Pb2ScNbO6 in R3m by HSE -> computed bandgap energy 4.05 eV [expt.: Pb2ScNbO6 (alloy, Pm-3m): band gap = 3.2 eV (optical absorption edge)]
Ta2CsHO5 in I4_1md by r²SCAN -> V/N 15.7 A^3/atom
GaIn2PS2 in P3m1 by r2SCAN+rVV10 -> V/N 24.2 A^3/atom
CaZrMoH6 in F-43m by r²SCAN -> formation energy -0.41 eV/atom
MgRb2SiO4 in I-4 by r²SCAN (remark: without LO-TO splitting) -> highest phonon wavenumber at q = 0 (without LO–TO splitting) 922 cm⁻¹
monoclinic rubidium tantalate by r²SCAN -> V/N 16.7 A^3/atom [expt.: volume = 16.53 Å³/atom (diffraction)]
CdIn2S4 in Fd-3m by r²SCAN -> magnetization M 0.00 μ_B/atom
Nb3GeC in Cmcm by r2SCAN, from the optical spectrum -> Drude plasma frequency 3.51 eV